How well do first-principles methods describe Ba2Eu2ZnPtO8 (Pnma)?

Volume
- calculated, r²SCAN: 14.35 Å³/atom
- experiment: 14.32 Å³/atom (diffraction)